Simulation summary

Calculations on K2AgF6 (C2/m) (compare: mixture) with DFT-PBEsol yield a band gap in PBEsol of 0.33 eV.
Calculations on Sc2Hf5O13 (P1) (compare: mixture) with DFT-PBEsol yield a band gap in PBEsol of 4.24 eV.
With DFT-PBEsol, we obtain for Na3AsF6 (C2/m) (compare: mixture) a band gap in PBEsol of 4.90 eV.
Calculations on NaCuS (P4/nmm) (compare: mixture) with DFT-PBEsol yield a band gap in PBEsol of 0.34 eV.
Calculations on Ti4O5 (I4/m) (compare: mixture) with DFT-PBEsol yield a band gap in PBEsol of 0.00 eV.
With DFT-PBEsol, we obtain for TaReGe (Ima2) (compare: mixture) a band gap in PBEsol of 0.00 eV.
With DFT-PBEsol, we obtain for AgHgAsTe3 (Cc) (compare: mixture) a band gap in PBEsol of 0.19 eV.
With DFT-PBEsol, we obtain for ZnSc2Se4 (Fd-3m) (compare: mixture) a band gap in PBEsol of 0.00 eV. When ZnSc2Se4 (Fd-3m) is measured, the band gap is 1.35 eV (powder, diffuse reflectance).